First-principles data

Q: What does BLYP give for NiBaF4 (Cmc2_1)?
A: The high-frequency dielectric constant is 2.92.

Q: What does r2SCAN meta-GGA give for LaPO4 (P2_1/c)?
A: The high-frequency dielectric constant is 3.34.

As measured, BPO4 (I-4) has an electronic permittivity of 2.7 (tetragonal I-4, single crystal, in the basal plane, 300 K, FTIR reflectivity).
Task: estimate the HSE06 hybrid DFT result for cristobalite-type BPO4 (I-4) (r2SCAN-optimized structure) (remark: on the structure from r²SCAN).
Answer: high-frequency dielectric constant 2.49

Q: What does HSEsol give for calcite-type FeCO3?
A: The high-frequency dielectric constant is 3.28.

In experiments on FeTbO3 (Pnma), the electronic permittivity is 4.82 (orthorhombic perovskite, single crystal, along a, 300 K, infrared reflectivity fit).
Task: estimate the PBEsol+U result for orthorhombic perovskite FeTbO3 (remark: on the crystal relaxed again in that, with a U of 3.5 eV on Fe).
Answer: high-frequency dielectric constant 6.45

Q: What does r2SCAN0 give for tetragonal scheelite VBiO4?
A: The high-frequency dielectric constant is 5.62.

Task: estimate the r2SCAN0 result for B4C (Cm).
Answer: high-frequency dielectric constant 6.33

Q: What does r2SCAN with independent particles and HSE06's gap give for double perovskite TiMgLa2O6 (r2SCAN-optimized structure)?
A: The high-frequency dielectric constant is 4.45.

Task: estimate the r2SCAN meta-GGA result for orthorhombic perovskite ZrBaS3 (structure from r2SCAN with the rVV10 vdW correction).
Answer: high-frequency dielectric constant 8.26

Q: What does HSEsol give for α-Mo3Bi2O12?
A: The high-frequency dielectric constant is 4.75.

In the lab, GaAs (F-43m) shows an electronic permittivity of 10.9 (300 K).
Task: estimate the HSE06+D3 result for zinc-blende GaAs (F-43m).
Answer: high-frequency dielectric constant 10.5

In experiments on ZrO2 (P42/nmc), the electronic permittivity is 4.9 (tetragonal, orientation average).
Task: estimate the RPBE result for ZrO2 (P4_2/nmc).
Answer: high-frequency dielectric constant 5.42

Q: What does DFT (PBEsol) give for NbAlCa2O6 (P2_1/c)?
A: The high-frequency dielectric constant is 4.63.

Task: estimate the r2SCANh result for Ca2MgSi2O7 (P-421m).
Answer: high-frequency dielectric constant 2.67

Q: What does DFT (PBE) give for W2Na2O7 (Cmce)?
A: The high-frequency dielectric constant is 3.17.

Q: What does HSE06 hybrid DFT give for orthorhombic ScGdO3?
A: The high-frequency dielectric constant is 4.20.

Q: What does BLYP give for chalcocyanite (CuSO4)?
A: The high-frequency dielectric constant is 7.02.

In experiments on LiBr (Fm-3m), the electronic permittivity is 3.2 (table mostly at 300 K).
Task: estimate the HSE06 hybrid DFT result for rock-salt LiBr (Fm-3m) (on the r2SCAN structure) (remark: on the structure from r²SCAN).
Answer: high-frequency dielectric constant 3.24

Measurements on Bi4Ge3O12 (I-43d) find an electronic permittivity of 4.33 (at room temperature, by infrared reflectivity, on a single crystal).
Task: estimate the HSE06+D3 result for Bi4Ge3O12 (I-43d).
Answer: high-frequency dielectric constant 3.98

Task: estimate the r2SCAN0 result for wakefieldite (VYO4).
Answer: high-frequency dielectric constant 3.61

Q: What does HSE06 hybrid DFT give for rhombohedral KIO3 (R3m)?
A: The high-frequency dielectric constant is 3.03.

Experiment gives BaSe (Fm-3m) an electronic permittivity of 4.97 (rock-salt).
Task: estimate the r2SCANh result for NaCl-type BaSe.
Answer: high-frequency dielectric constant 4.59

In experiments on PbS (Fm-3m), the electronic permittivity is 17.2 (NaCl type, 300 K).
Task: estimate the r2SCAN meta-GGA result for galena (PbS) (Fm-3m) (on the r2SCAN+rVV10 structure).
Answer: high-frequency dielectric constant 14.4

As measured, CuBr (F-43m) has an electronic permittivity of 4.08 (zincblende).
Task: estimate the DFT (PBEsol) result for gamma-CuBr (r2SCAN-optimized structure) (remark: on the structure from r²SCAN).
Answer: high-frequency dielectric constant 6.81